{"compound": "ordered CuIn₀.₅Al₀.₅O₂", "space_group": "P3̄m1", "system": "[11̄00] axis strained uniaxially by +2.4%", "method": "HSE03", "calculated direct gap Eg,dir [eV]": 2.886}
{"compound": "Hf2ZrS5Se", "space_group": "P3m1", "system": "+1.5% biaxial strain in the (0001) plane", "method": "LDA", "calculated direct gap Eg,dir [eV]": 1.033}
{"compound": "ordered W₀.₅Mo₀.₅Se₂", "space_group": "P3̄m1", "system": "biaxially strained by +3% in the (0001) plane", "experimental value": "unstrained W0.5Mo0.5Se2 (alloy, P63/mmc): smallest direct gap = 1.6 eV (80 K, reflectance)", "method": "PBE+D3(BJ)", "calculated direct gap Eg,dir [eV]": 1.037}
{"compound": "ordered Sn₀.₅Ge₁.₅SiN₄", "space_group": "C2", "method": "HSE06@PBE", "calculated direct gap Eg,dir [eV]": 3.476}
{"compound": "B₆N₅P", "space_group": "P6̄m2", "system": "at a pressure of 2 GPa", "method": "PBE0", "calculated direct gap Eg,dir [eV]": 0.911}
{"compound": "ordered Sn₀.₅Ge₀.₅N", "space_group": "Ima2", "system": "biaxially strained by +0.5% in the (001) plane", "method": "HSE06@PBE", "calculated direct gap Eg,dir [eV]": 2.038}
{"compound": "ordered Ga₀.₂Al₀.₈As", "space_group": "R3m", "method": "HSE06", "calculated direct gap Eg,dir [eV]": 2.154}
{"compound": "ordered Cd₀.₅Mg₀.₅S₀.₅Se₀.₅", "space_group": "Pmm2", "method": "GW (G₀W₀@PBE)", "calculated direct gap Eg,dir [eV]": 2.615}
{"compound": "ScB₂N₃", "space_group": "Amm2", "system": "in the unit cell of AlB₂N₃", "method": "rev-vdW-DF2", "calculated direct gap Eg,dir [eV]": 1.223}
{"compound": "TiO₂", "space_group": "P3₂21", "experimental value": "TiO2 (anatase, I41/amd): smallest direct gap = 3.5 eV", "method": "HSEsol", "calculated direct gap Eg,dir [eV]": 5.024}
{"compound": "YLuO₃", "space_group": "P3m1", "system": "biaxially strained by -1% in the (0001) plane", "method": "PBE", "calculated direct gap Eg,dir [eV]": 4.040}
{"compound": "ZrSiO₄", "space_group": "P2", "system": "in the unit cell of TiSiO₄", "method": "LDA", "calculated direct gap Eg,dir [eV]": 4.806}
{"compound": "ordered Hf₀.₄Zr₀.₆O₂", "space_group": "R3̄m", "system": "at a pressure of 6 GPa", "method": "PBEsol", "calculated direct gap Eg,dir [eV]": 3.736}
{"compound": "ZrSi₂O₆", "space_group": "C222", "method": "LDA", "calculated direct gap Eg,dir [eV]": 5.074}
{"compound": "ordered MoSSe₀.₅Te₀.₅", "space_group": "P3m1", "method": "GW (G₀W₀@PBEsol)", "calculated direct gap Eg,dir [eV]": 1.456}
{"compound": "Li₂NbBiO₆", "space_group": "R3̄", "method": "HSE06@PBE", "calculated direct gap Eg,dir [eV]": 2.959}
{"compound": "ordered Mg₀.₆Zn₀.₄O", "space_group": "R3̄m", "method": "HSE06", "calculated direct gap Eg,dir [eV]": 4.723}
{"compound": "Ba2SrSi6N2O12", "space_group": "P3", "system": "at 3 GPa", "method": "HSE06@PBE", "calculated direct gap Eg,dir [eV]": 6.744}
{"compound": "ScTaO₄", "space_group": "P4̄m2", "system": "in the unit cell of AlTaO₄", "method": "r2SCAN0", "calculated direct gap Eg,dir [eV]": 5.700}
{"compound": "Sc₃C₂I", "space_group": "P3̄m1", "method": "PBEsol", "remark": "doubtful: the gap is so narrow that the bands may be crossed or inverted", "calculated direct gap Eg,dir [eV]": 0.518}
{"compound": "ScGaN2", "space_group": "R-3m", "system": "-0.5% biaxial strain in the (0001) plane", "method": "HSE06", "calculated direct gap Eg,dir [eV]": 4.242}
{"compound": "InGaO₃", "space_group": "Cm", "system": "[001] axis strained uniaxially by +2%", "experimental value": "unstrained InGaO3 (β-Ga2O3 type, C2/m): band gap = 3.3 eV (approximate)", "method": "PBE0@PBE", "calculated direct gap Eg,dir [eV]": 3.514}
{"compound": "MgHgS2", "space_group": "P-4m2", "system": "-3.6% biaxial strain in the (001) plane, other dimensions held", "method": "HSE06@PBE", "calculated direct gap Eg,dir [eV]": 2.316}
{"compound": "Li₂SrSnS₄", "space_group": "I4̄2m", "system": "[100] axis strained uniaxially by +1.2%", "experimental value": "unstrained Li2SrSnS4 (tetragonal, I-42m): band gap = 3.1 eV", "method": "HSE06@PBE", "calculated direct gap Eg,dir [eV]": 3.566}